We ran PET-OMat-S (machine-learned potential) on GaAl5PSb2As3 (space group Pm) and found that its formation energy from the elements is -0.34 eV/atom. When NaLaZr2O6 (space group I-42m) is calculated with MACE-MPA-0+D3(BJ) (machine-learned potential), the formation energy from the elements is -3.34 eV/atom. When cubic BaSrZrRuO6 (space group No. 216) is calculated with MACE-MPA-0 (machine-learned potential), the formation energy from the elements is -2.65 eV/atom. We ran PBEsol on monoclinic CaMgZn2Sn2Se8 (space group No. 5) and found that its formation energy from the elements is -0.70 eV/atom. We ran PBEsol on Sc2Ni2SnTe (space group R3m) and found that its formation energy from the elements is -0.85 eV/atom. We ran PBEsol on orthorhombic Hf2ZrNi3Al3 (space group No. 38) and found that its formation energy from the elements is -0.66 eV/atom. We ran PBEsol on tetragonal ordered In0.2Ga0.8As (space group No. 82) and found that its formation energy from the elements is -0.28 eV/atom. We ran PW91 on hexagonal BaVSe3 (remark: doubtful: it includes the strain energy of another functional's geometry) and found that its formation energy from the elements is -1.22 eV/atom. We ran PBE on a sheet of Hf2TiSe6 (space group R-3) (1 layer) (remark: doubtful: it includes the strain energy of another functional's geometry) and found that its formation energy from the elements is -1.27 eV/atom. We ran TPSS on orthorhombic La3Pt3In2Ga (space group No. 38) (remark: doubtful: it includes the strain energy of another functional's geometry) and found that its formation energy from the elements is -0.96 eV/atom. When trigonal ScGe2SbSe5 (space group No. 156) is calculated with LDA (remark: doubtful: it includes the strain energy of another functional's geometry), the formation energy from the elements is -0.63 eV/atom. When orthorhombic MgHf2O5 (space group No. 63) is calculated with SevenNet-l3i5 (machine-learned potential), the formation energy from the elements is -3.33 eV/atom. We ran SCAN on orthorhombic PtAuSn8 (space group No. 21) (remark: doubtful: it includes the strain energy of another functional's geometry) and found that its formation energy from the elements is -0.17 eV/atom. When tetragonal ordered Ge0.75Si0.25 (space group No. 115) is calculated with PBEsol, the formation energy from the elements is 0.02 eV/atom. We ran PBEsol on tetragonal Cu2TlSe2 (space group No. 139) and found that its formation energy from the elements is -0.23 eV/atom. In experiments on it, the formation enthalpy is -118.6 kJ/mol (298 K, EMF of cells with a Cu+ solid electrolyte). We ran PET-OMat-S (machine-learned potential) on rhombohedral In4AlP2As3 (space group No. 160) and found that its formation energy from the elements is -0.26 eV/atom. We ran PET-OMAD-S (machine-learned potential) on orthorhombic TlPbI3 (thallium lead iodide) (space group No. 63) and found that its formation energy from the elements is -0.75 eV/atom. We ran r2SCAN on rhombohedral ordered PdSi0.75Ge0.25 (space group No. 146) (remark: doubtful: it includes the strain energy of another functional's geometry) and found that its formation energy from the elements is -0.28 eV/atom. We ran PBE on Sc2Pt3Si2 (space group Pbam) and found that its formation energy from the elements is -1.19 eV/atom. We ran PBE on Pt2NiCuAl5 (space group P3m1) (remark: doubtful: it includes the strain energy of another functional's geometry) and found that its formation energy from the elements is -0.43 eV/atom. We ran PBE on SnGeSi4O12 (space group C2) and found that its formation energy from the elements is -2.33 eV/atom. We ran RPBE on monoclinic ordered Ge0.3Si0.7 (space group No. 8) (remark: doubtful: it includes the strain energy of another functional's geometry) and found that its formation energy from the elements is 0.03 eV/atom. When a 2D sheet of rhombohedral ReSTe (space group No. 160) (1 layer) is calculated with PBEsol (remark: doubtful: it includes the strain energy of another functional's geometry), the formation energy from the elements is -0.07 eV/atom. When monoclinic GaAlGeO5 (space group No. 7) is calculated with r2SCAN, the formation energy from the elements is -2.35 eV/atom.